Simulation summary

We ran r2SCAN+U on Mn16O31 [Amm2] and found that its calculated density is 5.09 g/cc and its formation energy with respect to competing phases is 42 meV atom⁻¹.

We ran r2SCAN+rVV10 on the potassium copper iodide KCuI4 [No. 63] and found that its calculated density is 4.54 g/cc, its formation energy with respect to competing phases is 81 meV atom⁻¹ and its atomisation energy per atom is 2.39 eV/atom.

When double perovskite Ba2EuO6Sb is calculated with r²SCAN, the maximum local moment m_max is 5.90 μ_B, the saturation magnetisation μ_0M_s is 0.45 T and the FM stabilisation energy against the most favourable competing order is 4 meV per magnetic atom.

We ran vdW-DF3-opt2 on ClHSc [No. 166] and found that its cell volume per atom is 15.1 Å^3/atom.

As measured, InRh (Pm-3m) has a volume of 16.32 Å³/atom (diffraction). We ran r²SCAN on CsCl-type InRh [No. 221] and found that its cell volume per atom is 16.4 Å^3/atom.

We ran r2SCAN+rVV10 on Ba2ScAlTe3Se2 [Cmc21] and found that its calculated smallest valence-to-conduction band separation at the same k-point is 1.27 eV.

When phosphorus pentafluoride [No. 194] is calculated with r2SCAN+D3, the E_latt is 38.7 kJ/mol.

We ran r²SCAN on Cl2F5In2Rb [No. 139] and found that its magnetic moment is 0.00 μ_B/atom.

We ran r²SCAN on TlZrS2 [P63/mmc] and found that its calculated density is 6.18 g/cc, its atomisation energy per atom is 4.78 eV/atom and its density of states at the Fermi energy is 0.52 per eV per atom.

We ran r²SCAN on the lithium lead aluminum fluoride LiPbAlF6 [No. 182] and found that its ΔHf is -3.30 eV/atom.

We ran r2SCANh on the silver copper sulfide AgCuS4 [No. 10] and found that its ΔHf is -0.09 eV/atom.

When Ag4BaSe2Te [No. 63] (temperature: 300, doping: 20) is calculated with scattering in proportion to the density of states in r2SCAN with spin-orbit coupling, the Seebeck coefficient at 300 K and an electron concentration of 10²⁰ cm⁻³ with a scattering rate proportional to the density of states is 8 uV/K and the p-type Seebeck coefficient S (10²⁰ cm⁻³, 300 K, DOS-proportional scattering) is 17 uV/K.

We ran PBE on the scandium iridium aluminum silicide Sc3IrAl3Si2 [No. 189] and found that its ΔHf is -0.87 eV/atom.

We ran r2SCAN+U+rVV10 on CsTlCr2Cl6 [Cc] and found that its maximum altermagnetic splitting ΔE_max is 0.17 eV, its average altermagnetic spin splitting is 0.056 eV and its energy of the lowest non-altermagnetic order relative to the lowest altermagnetic order is 18.2 meV per magnetic atom.

We ran HSEsol on ordered Cs0.5Rb0.5PbI3 [No. 225] and found that its magnetic moment is 0.00 μ_B/atom.

When the nickel hydride Ni9H [No. 139] is calculated with r²SCAN, the cell volume per atom is 9.7 Å^3/atom.

Measurements on PbTiO3 (tetragonal perovskite, P4mm) find a bulk modulus of 88 GPa (single crystal, Brillouin light scattering). When pyrochlore lead titanate is calculated with PBE, the compression modulus is 138 GPa.

We ran HSE06 on the sodium thallium yttrium chloride NaTl2YCl6 [No. 148] and found that its calculated bandgap energy is 5.16 eV.

We ran r²SCAN on the Co-Be compound Co4Be [No. 164] and found that its maximum local moment m_max is 1.89 μ_B, its saturation magnetisation μ_0M_s is 0.00 T, its unsigned degree of spin polarisation at EF is 0.0 % and its FM stabilisation energy against the most favourable competing order is -28 meV per magnetic atom.

We ran r2SCAN+rVV10 on the nickel manganese selenide NiMnSe3 [No. 164] and found that its cell volume per atom is 18.4 Å^3/atom.

When the lithium iron zirconium oxide Li4Fe2Zr2O9 [No. 2] is calculated with r2SCAN+U, the calculated smallest valence-to-conduction band separation at the same k-point is 2.68 eV.

We ran r²SCAN on the europium niobium sulfide EuNb4S5 [No. 187] and found that its cell volume per atom is 17.1 Å^3/atom.

When the lithium gold chloride Li4AuCl5 [No. 162] is calculated with r2SCANh, the calculated smallest valence-to-conduction band separation at the same k-point is 3.60 eV, the bandgap calculated with spin–orbit coupling (SOC) is 3.36 eV, the calculated density is 3.66 g/cc and the formation energy with respect to competing phases is 12 meV atom⁻¹.

We ran r2SCAN+U on the cesium nickel oxide CsNiO2 [No. 2] and found that its cell volume per atom is 21.9 Å^3/atom.